compound	space group	case	theory	remark	result	observed
Al7Ga2P3As6	Cm	ε_[100] = -3%, uniaxial	HSE06@PBE	-	calculated band gap 1.71 eV	-
Sb2SeTe2	-	free-standing 2D crystal, +1% uniaxial strain along the shortest lattice vector, other dimensions fixed	DFT (PBEsol)	without LO-TO splitting	highest zone-center phonon frequency 184 cm⁻¹	-
IrPd	P-3m1	-	PET-OMat-S (machine-learned potential)	-	volume 14.8 Å³ per atom	-
ZrVZn	P-62c	-	DFT (PBE)	-	formation energy 0.04 eV per atom	-
ordered Ge0.5Sn0.5O2	F-43m	-	MACE-MPA-0 (machine-learned potential)	-	formation energy -1.51 eV per atom	-
ordered Sn0.2Si0.8	R3m	+1.5% isotropic strain within the (0001) plane	DFT (PBEsol)	-	lattice constant a 4.052 Å; lattice constant c 48.82 Å; density 3.316 g/cm³; mean distance to the nearest neighbour 2.403 Å; shortest distance from Sn to its first shell of neighbours 2.530 Å; longest distance from Sn to its first shell of neighbours 2.595 Å	-
Ir2Au2Ga3Al3	Pm	-	r2SCAN meta-GGA	-	density of states within about 0.2 eV of the Fermi level 0.191 states/eV per atom	-
CsCl-type RuAl	-	+1.2% isotropic strain within the (001) plane	r2SCAN meta-GGA	-	density of states within about 0.2 eV of the Fermi level 0.766 states/eV per atom; mean Fermi velocity 5.728 10⁵ m/s; energy relative to the unstrained cell 4.147 meV/atom; mean in-plane stress, positive in tension 4.192 GPa	-
ordered SnS0.6Se1.4	Cm	applied [010]–[100] shear of +2.25%	PBE+D3(BJ)	-	calculated smallest direct gap 0.624 eV	-
Al2TaNbO8	Cm	+2.4% isotropic strain within the (001) plane	DFT (PBE)	doubtful	hole mass (harmonic mean over directions) 3.284 m_e	-
CuNiSe2	P3m1	(0001)-plane biaxial strain: +2%, cell clamped out of plane	PET-OMat-S (machine-learned potential)	-	energy relative to the unstrained cell 8.454 meV/atom; mean in-plane stress, positive in tension 3.442 GPa	-
PtCuAl4	P4/mmm	-	rev-vdW-DF2	-	formation energy -0.34 eV per atom	-
CdF2	-	free-standing 2D crystal	DFT-LDA	-	ionization potential 9.02 eV	-
WMoGe2Si2	Cm	-2% isotropic strain within the (001) plane	DFT (PBEsol)	-	density of states within about 0.4 eV of the Fermi level 0.158 states/eV per atom; energy relative to the unstrained cell 19.85 meV/atom; mean in-plane stress, positive in tension -11.69 GPa	-
MoSiC2	P63mc	-	r2SCAN meta-GGA	-	density of states within about 0.2 eV of the Fermi level 0.400 states/eV per atom	-
InAlPBi	Pmm2	-	DFT (PBEsol)	-	calculated band gap 0.00 eV	-
TiGeO4	Cmmm	-0.5% isotropic strain within the (010) plane	DFT (PBE)	-	volume 10.3 Å³ per atom	-
In3Ga2AlSb6	P3m1	-	DFT (PBEsol)	-	formation energy -0.06 eV per atom	-
ordered CdSe0.2Te0.8	Imm2	-	r2SCAN meta-GGA	-	formation energy -0.60 eV per atom	-
α-quartz SiO2	P3121	-	MACE-MPA-0 (machine-learned potential)	-	volume 13.4 Å³ per atom	volume = 13.03 Å³/atom (diffraction)
Mg3Sb2	P-3m1	-	DFT-LDA	-	elastic constant C44 18.43 GPa; Poisson's ratio (Hill average) 0.308; longitudinal speed of sound in a polycrystal 4.265 km/s; transverse speed of sound in a polycrystal 2.246 km/s; elastic Debye temperature 254.6 K	longitudinal speed of sound = 3.79 km/s, transverse speed of sound = 1.984 km/s (polycrystal, resonant ultrasound spectroscopy), Debye temperature = 241 K (single crystal, calorimetric, T^3 term of low-temperature heat capacity)
LuGaO3	P63/mmc	keeping the LuAlO3 lattice	r2SCAN meta-GGA	-	mean distance to the nearest neighbour 1.952 Å; mean distance from the Ga site to its 5 nearest neighbours 1.919 Å	-
CdMgSSe	P3m1	+1% uniaxial strain along [1-100]	DFT (PBE)	-	lattice constant a 4.236 Å; lattice constant c 13.67 Å; density 3.902 g/cm³; mean distance to the nearest neighbour 2.536 Å; shortest distance from Cd to its first shell of neighbours 2.571 Å; longest distance from Cd to its first shell of neighbours 2.674 Å	-
TiNbGe2	Amm2	(100)-plane biaxial strain: +1.5%, cell clamped out of plane	DFT-LDA	-	calculated band gap 0.00 eV	-